Crystal & Symmetry & Case & Method & Mean atomic volume [Å³/atom] & experiment \\
\hline
copper & Fm$\bar{3}$m & +0.8% uniaxial strain along [110] & PBEsol & 11.3 & unstrained Cu (Fm-3m): volume = 11.58 Å³/atom (diffraction) \\
hcp indium & - & started as hcp & PET-OMat-S (machine-learned potential) & 27.8 & In (I4/mmm): volume = 26.14 Å³/atom (diffraction) \\
ordered AlTe$_{0.25}$Se$_{0.5}$S$_{0.25}$ & P3 & - & PBE+D3(BJ) & 25.2 & - \\
SnPb$_{6}$AlZr$_{10}$ & P$\bar{3}$1m & +1.5% uniaxial strain along [11-20] & PBEsol & 22.2 & - \\